| Compound | Symmetry | System | Method | Remark | Result | experiment |
|---|---|---|---|---|---|---|
| InScYN3 | I4mm | - | DFT (PBEsol) | - | V/N 12.7 Å³ per atom | - |
| Sn3Mn5 | P63/mcm | - | DFT (PBE) | - | electronic density of states near the Fermi level (within about 0.4 eV) 0.668 states/eV per atom; spin polarization around the Fermi energy -38.19 %; largest local spin magnetic moment μ_spin 3.287 Bohr magnetons | - |
| Zr2Au | I4/mmm | - | DFT (PBE) | - | D_calc 9.860 g/cm³; avg. NN distance rNN 2.997 angstrom; cell length a 3.309 angstrom; unit cell dimension c 11.67 angstrom; avg. NN distance at the Au site (12 neighbors) 3.101 angstrom | a = 3.28, c = 11.6 Å (C11b) |
| ZnSn2CaSe4 | P4mm | at 2 GPa | r2SCAN+rVV10 | - | V/N 24.6 Å³ per atom | - |
| HgZn5STe5 | Cm | - | PET-OMat-S (machine-learned potential) | - | formation energy from the elements -0.43 eV per atom | - |
| ZnCdSSe | P3m1 | uniaxially strained by -0.8% along [0001] | Stillinger-Weber (force field) | without LO-TO splitting | highest Γ-point phonon frequency 426 1/cm | - |
| Al2CoRh | P4/mmm | uniaxially strained by -1.5% along [100] | RPBE | - | V/N 12.8 Å³ per atom | - |
| Al4CuNiIr2 | Cmmm | - | DFT (PBEsol) | - | longest Al–neighbour distance in the first coordination sphere 3.059 angstrom | - |
| ScAgO2 | R-3m | in the unit cell of KScO2 | DFT-LDA | - | lowest optical-branch frequency at the BZ center (negative for an imaginary mode) -75.15 1/cm | - |
| SnCdO2 | P-6m2 | - | HSE06 hybrid DFT | - | calculated electronic band gap 0.00 eV | - |
| GaIn2P3 | I-4m2 | (001)-plane biaxial strain: -3%, cell clamped out of plane | SevenNet-0 (machine-learned potential) | - | E_strained − E_unstrained 20.23 meV atom⁻¹; ⟨σ∥⟩ (tension positive) -4.699 GPa | - |
| GeSb2Se4 | R-3m | - | LAK | - | V/N 26.4 Å³ per atom | - |
| 4H-SiC | P63mc | +0.5% biaxial strain in the (0001) plane | DFT (PBEsol) | without LO-TO splitting | highest Γ-point phonon frequency 901 1/cm | unstrained SiC (3C (zinc blende), F-43m): highest zone-centre phonon 797.5 cm⁻¹ (292 K, FTIR reflectance) |
| Cd2HgTe3 | P3m1 | - | mBJ | - | calculated electronic band gap 0.90 eV | - |
| B2AsSb | R3m | uniaxially strained by -1% along [0001] | HSEsol | - | calculated electronic band gap 1.27 eV | - |
| ZnCd3S4 | Pm | in the unit cell of Cd3ZnSe4 | GLLB-SC | - | average electron effective mass 0.16 m₀ | - |
| TiCu4S4 | I-42m | at 20 GPa | mBJ | - | calculated direct gap Eg,dir 1.942 eV | - |
| Pt2SSe3 | P3m1 | - | PBE+D3(BJ) | - | V/N 19.1 Å³ per atom | - |
| In2B2SbP3 | Fmm2 | - | HSE06 hybrid DFT | - | calculated electronic band gap 0.00 eV | - |
| rock-salt LaS | Fm-3m | -1% biaxial strain in the (001) plane | PET-OMat-S (machine-learned potential) | - | lowest optical-branch frequency at the BZ center (negative for an imaginary mode) 247.2 1/cm | - |
| PbSO4 | Pmn21 | - | PW91 | doubtful | direction-averaged hole mass mh (harmonic mean) 0.814 m₀ | - |
| 2H-WTe2 | P63/mmc | - | GW (G0W0 from PBEsol) | - | calculated electronic band gap 1.09 eV | WTe2 (1T', 6-layer polytype): band gap 0.06 eV (quantum spin Hall monolayer on bilayer graphene/6H-SiC, ARPES) |
| rock-salt MgSe | - | - | PW91 | - | direction-averaged hole mass mh (harmonic mean) 0.353 m₀ | - |
| MgCaAsI | Pmm2 | - | DFT (PBEsol) | - | longest I–neighbour distance in the first coordination sphere 3.135 angstrom | - |